[r2SCAN] HfPtAl (Pnma): E_form = -1.09 eV/atom
[r2SCAN] BaMg₂Pb₂ (P4/nmm): V/N = 30.6 Å^3/atom; vs measured: volume 30.27 Å³/atom (diffraction)
[r2SCAN] TiMoSn₄ (I4/mcm): incompressibility = 105 GPa
[r2SCAN] CaThAl₄ (P6/mmm): density ρ = 4.33 g/cm3, atomization energy per atom = 4.09 eV/atom, total density of states (TDOS) at E_F = 0.35 per eV per atom
[HSE06] CsAg2As (I41/amd): calculated E_gap = 1.33 eV
[r2SCANh] FeO (P4₂/mmc): V/N = 11.9 Å^3/atom; vs measured: FeO (R-3m): volume 10.05 Å³/atom (10 K, diffraction)
[HSE06] (NH₄)₂V₂HCl₅ (Pm): E_g^HSE06 = 4.24 eV
[r2SCAN] KHgSb (P6₃/mmc): modulus of rigidity (G) = 15 GPa, Young's modulus E = 37 GPa